Formula & Symmetry & Case & experiment & Theory & Remark & Result \\
\hline
iridium oxide (IrO$_{2}$) & #136 & uniaxially strained by -3% along [001] & unstrained IrO2 (P42/mnm): volume = 10.68 Å³/atom (diffraction) & DFT-PBEsol & - & volume 10.4 Å³/atom \\
PbSn$_{2}$Si & #156 & under 1.5 GPa pressure & - & DFT (r2SCAN) & without LO-TO splitting & highest zone-center phonon 417 cm-1 \\
orthorhombic strontium plumbate & - & - & formation enthalpy = -949.4 kJ/mol, or -1.968 eV/atom (powder, 298.15 K, isoperibol solution calorimetry in 6M HCl) & SevenNet-0 (machine-learned potential) & - & formation energy -1.77 eV/atom \\
Ba4ZrSnO8 & Cmmm & - & - & DFT (r2SCAN) & doubtful & hole mass (harmonic mean over directions) 1.978 m_e \\
TbOF & P4/nmm & on the lattice of ErOF & - & HLE17 & - & density of states within about 0.2 eV of the Fermi level 1.690 states/eV per atom; spin polarisation near the Fermi level -100 %; largest spin moment on one atom 5.643 μB \\
RbBrCl$_{2}$ & #166 & - & - & DFT (r2SCAN) & - & bulk modulus 14 GPa \\
Hg3Zn2Te5 & R3m & - & - & DFT-PBEsol & without LO-TO splitting & highest zone-center phonon 182 cm-1 \\
GaMnP$_{2}$O$_{8}$ & #5 & lattice parameters set to AlGaP$_{2}$O$_{8}$ values & - & hybrid DFT (HSE06) & - & largest spin moment on one atom 3.387 μB \\
Zn$_{2}$Pt$_{2}$Rh$_{2}$VNb & #21 & - & - & hybrid DFT (HSE06) & - & volume 14.4 Å³/atom \\
Al$_{3}$Ni$_{2}$Rh & #164 & - & - & SevenNet-l3i5 (machine-learned potential) & - & bulk modulus 165 GPa \\
Na2MgZrSe4 & P2/m & - & - & vdW-DF-cx & doubtful: it includes the strain energy of another functional's geometry & formation energy -1.31 eV/atom \\
Ca2RhAgN & P4/mmm & - & - & hybrid DFT (HSE06) & - & volume 19.4 Å³/atom \\
CaSiP2 & I-42d & - & - & PET-OMat-S (machine-learned potential) & - & formation energy -0.68 eV/atom \\
Sn$_{3}$AgAu$_{4}$ & #25 & uniaxially strained by -1% along [001] & - & optB88-vdW & doubtful: it relaxed to a cell whose proportions differ from the given one's by over 8% & density of states within about 0.2 eV of the Fermi level 0.376 states/eV per atom; energy relative to the unstrained cell -0.010 meV/atom; uniaxial stress, positive in tension -0.094 GPa \\
GaSb6P2As5 & R3m & - & - & LAK & - & density of states within about 0.4 eV of the Fermi level 0.196 states/eV per atom \\
CuCd2GaSe4 & I-4 & - & - & OFR2 & doubtful: the gap is so narrow that the bands may be inverted & hole mass (harmonic mean over directions) 0.133 m_e \\